| formula | symmetry | case | method | remark | result | lab value |
|---|---|---|---|---|---|---|
| NbCu | Cmcm, orthorhombic | - | hybrid DFT (HSE06) | doubtful | average electron speed at the Fermi level 4.603 10⁵ m/s | - |
| Au₆BSn₂ | Fm3̄m, cubic | - | hybrid DFT (HSE06) | - | minimum optical phonon frequency ω_min at the Γ point (imaginary modes negative) 29.29 1/cm | - |
| Rb₂MnBr₄ | I4/mmm, tetragonal | - | DFT (r2SCAN) | not the ground state | volumetric mass density 3.731 g cm⁻³; average nearest-neighbor distance 2.892 angstrom; a-axis length 5.345 angstrom; cell length c 17.00 angstrom; ⟨dNN⟩ (Mn site, 6-fold coordination) 2.676 angstrom | - |
| BeAg₂SnS₄ | I4̄2m, tetragonal | - | DFT-PBEsol | - | bulk modulus K 70 GPa | - |
| half-Heusler HfPdSn | - | at 0.5 GPa | r2SCANh | - | computed direct band gap 2.002 eV | - |
| Ta₂NbWC₂ | P3m1, trigonal | - | DFT (r2SCAN) | - | N(E) within ~0.2 eV of EF 0.310 states/eV per atom; intraband plasma frequency ωp (isotropic average) 4.704 eV; Drude plasma frequency for light polarized in the basal plane 4.539 eV; bare c-axis plasma frequency ωp,c 5.018 eV; direction-averaged resistivity scaling figure of merit (ρ0λ) 14.55 10⁻¹⁶ Ω m²; (ρλ)_ab 15.05 10⁻¹⁶ Ω m² | - |
| BeZn2SeTe2 | P63mc | - | r2SCAN+D3(BJ)-ATM | - | enthalpy of formation -0.59 eV atom⁻¹ | - |
| Ti2W2GeSi | P4mm | - | OFR2 | - | computed bandgap energy 0.00 eV | - |
| MgCdZn2Se4 | P-42m | - | mBEEF | - | electron band mass 0.16 m0 | - |
| BaZn₂AlGe | Imm2, orthorhombic | - | DFT-PBEsol | - | electrical resistivity at 300 K 26.6 μΩ cm | - |
| HfGeSi₂O₈ | Immm, orthorhombic | - | DFT (r2SCAN) | - | enthalpy of formation -2.75 eV atom⁻¹ | - |
| C49 ZrSi₂ | - | +3% uniaxial strain along [100] | MS-B86bl | - | computed bandgap energy 0.00 eV | unstrained ZrSi2 (Cmcm): band gap 0 eV (metallic, no gap) |
| Sc2C | P-3m1 | -1% biaxial strain in the (0001) plane | DFT-PBEsol | - | minimum optical phonon frequency ω_min at the Γ point (imaginary modes negative) 213.9 1/cm | - |
| Sr₂CdCu | R3m, rhombohedral | - | DFT (LDA) | doubtful: it includes the strain energy of another functional's geometry | enthalpy of formation -0.10 eV atom⁻¹ | - |
| Zr₂TiIr₂In₃ | Amm2, orthorhombic | - | BLYP | doubtful | N(E) within ~0.2 eV of EF 0.384 states/eV per atom | - |
| VCoGa₂ | P4/mmm, tetragonal | - | DFT (r2SCAN) | - | N(E) within ~0.2 eV of EF 0.527 states/eV per atom; average electron speed at the Fermi level 3.398 10⁵ m/s | - |
| FrRb₂TaO₄ | I4̄2m, tetragonal | -2% biaxial strain in the (001) plane | PET-MAD-S 1.6 (machine-learned potential) | - | strain energy Es 2.295 meV per atom; half-trace of the in-plane stress tensor (compression negative) -0.803 GPa | - |
| WPd₂ | Immm, orthorhombic | - | rev-vdW-DF2 | doubtful: it includes the strain energy of another functional's geometry | enthalpy of formation -0.08 eV atom⁻¹ | - |
| PNO | P3₂, trigonal | - | DFT-PBEsol | - | minimum optical phonon frequency ω_min at the Γ point (imaginary modes negative) 154.7 1/cm; average ε∞ 3.499; polarization-averaged long-wavelength refractive index 1.871; birefringence n∥ − n⊥ relative to the optic axis 0.035 | - |
| KAuO | I4/mmm, tetragonal | - | r2SCAN+rVV10 | - | mh* (harmonic average over directions) 3.432 m0 | - |
| ZnInGaHfN₄ | Pm, monoclinic | - | DFT-PBEsol | - | modulus of rigidity (Hill average) 56.06 GPa; Hill Young's modulus EH 149.7 GPa; isotropic Poisson ratio (VRH) 0.335; isotropic aggregate VP 5.477 km s⁻¹; transverse wave speed cT in a polycrystalline solid 2.728 km s⁻¹ | - |
| YSc₂GaN₄ | Pmmm, orthorhombic | - | mBJ | doubtful | electron band mass 0.39 m0 | - |
| Mg₂SCl₂ | P3̄m1, trigonal | - | PET-OMAD-S+D3(BJ) (machine-learned potential) | - | C44 11.77 GPa; isotropic Poisson ratio (VRH) 0.257 | - |
| HfTi₂ZrN₄ | P3m1, trigonal | - | MACE-MPA-0 (machine-learned potential) | - | bulk modulus K 251 GPa | - |
| SrNi | P6₃/mmc, hexagonal | - | DFT (r2SCAN) | without LO-TO splitting | highest phonon wavenumber at q = 0 (without LO–TO splitting) 286 1/cm | - |
| Mo2Si | I4/mcm | - | PET-OMAD-S (machine-learned potential) | - | minimum optical phonon frequency ω_min at the Γ point (imaginary modes negative) 163.3 1/cm | - |
| stannite Cu₂HgGeTe₄ | - | - | DFT (r2SCAN) | - | modulus of rigidity (Hill average) 22.09 GPa; Hill Young's modulus EH 57.89 GPa; C11 70.45 GPa; C12 41.18 GPa; C13 41.97 GPa; C33 67.30 GPa | - |
| L10 CoPt | - | +1.2% uniaxial strain along [110] | hybrid DFT (HSE06) | - | net magnetization 1.28 μB/atom | unstrained CoPt (P4/mmm): net moment 1.2 μB/atom |
| BaCuZnAs₂ | I4̄m2, tetragonal | - | DFT (r2SCAN) | - | enthalpy of formation -0.69 eV atom⁻¹ | - |
| CsK₂YNb₂O₈ | P3̄m1, trigonal | - | DFT (r2SCAN) | - | ω_max(Γ) of the simulation cell 889.6 1/cm | - |
| CdHg₂ZnSTe₃ | Amm2, orthorhombic | - | hybrid DFT (HSE06) | - | volume per atom 31.2 Å³/atom | - |
| BaCu₂HfS₄ | I222, orthorhombic | -1.2% uniaxial strain along [100] | evGW0@r2SCAN | - | computed bandgap energy 2.26 eV | - |